Calculated properties

When SnHg3S4 in P-43m is calculated with PBEsol, the calculated energy gap is 0.3 eV. We ran PBEsol on Hf2CSe in R3m and found that its calculated energy gap is 0.0 eV. When ordered Mg₀.₂₅Zn₀.₇₅S₀.₅Te₀.₅ in R3m is calculated with HISS+SOC, the calculated energy gap is 1.5 eV. When InAlSe2 in C2/m (on the lattice of InAlS2) is calculated with PBEsol, the calculated energy gap is 0.0 eV. We ran r2SCAN on Au₂Sb in P6₃/mmc and found that its calculated energy gap is 0.0 eV. We ran HSE06 on Rb₂In₂PbSn in P4mm (+3.6% shear deformation between [001] and [110]) and found that its calculated energy gap is 0.0 eV. Experiment gives N2 (Pa-3) an optical gap of 8.5 eV (film, 6 K, VUV absorption). When N in P42/mnm (at 2 GPa) is calculated with r2SCAN+D3(BJ), the calculated energy gap is 6.8 eV. When SrCuP in P6₃/mmc is calculated with rSCAN, the calculated energy gap is 0.0 eV. We ran r2SCAN on RuCuIr₂ in Fm3̄m and found that its calculated energy gap is 0.0 eV. We ran HSE06 on ordered BiAsS₀.₅Te₂.₅ in R3m (constrained to the Bi₂Sb₂STe₅ lattice) and found that its calculated energy gap is 0.6 eV. We ran N12 on In₃BN₃P in P3m1 (ε_biax = +2% in the (112̄0) plane, all other strains zero) and found that its calculated energy gap is 0.0 eV. In the lab, SiC (F-43m) shows a band gap of 2.3 eV (β, sphalerite, 298 K). When zincblende silicon carbide is calculated with DD-PBE0, the calculated energy gap is 2.3 eV. When Al₆N₅As in P31m is calculated with PBEsol, the calculated energy gap is 2.7 eV. Measurements on ZnTiO3 (R-3) find a band gap of 3.1 eV. We ran HSE06 on zinc metatitanate in Cmc2₁ and found that its calculated energy gap is 4.1 eV. Experiment gives In0.5Ga0.5Sb (alloy, F-43m) a band gap of 0.34 eV. We ran PBE0 on ordered In₀.₅Ga₀.₅Sb in P4̄m2 (2:2 superlattice) and found that its calculated energy gap is 1.0 eV. We ran r2SCAN+SOC on Nb₅Hf in C2/m and found that its calculated energy gap is 0.0 eV. We ran rVV10 on HfNbAsP in P6̄m2 (constrained to the HfZrAsP lattice) and found that its calculated energy gap is 0.0 eV. We ran HISS on SmRh₃C in Pm3̄m and found that its calculated energy gap is 0.0 eV. When Mg₂CdHg₄S₇ in R3m is calculated with HSE06, the calculated energy gap is 1.1 eV. When Pt3Ga in Fmmm is calculated with HSE06, the calculated energy gap is 0.0 eV. When TaTi₂SiC₄ in P3m1 (uniaxially strained by -0.8% along [0001]) is calculated with HSEsol, the calculated energy gap is 0.0 eV. We ran HSE06 on OsPt₄ in I4/m and found that its calculated energy gap is 0.0 eV. When CuScSe2 in P4/mmm is calculated with PBEsol, the calculated energy gap is 0.0 eV. We ran HSE06 on Li₇O₂Cl₃ in I4/mmm and found that its calculated energy gap is 6.6 eV.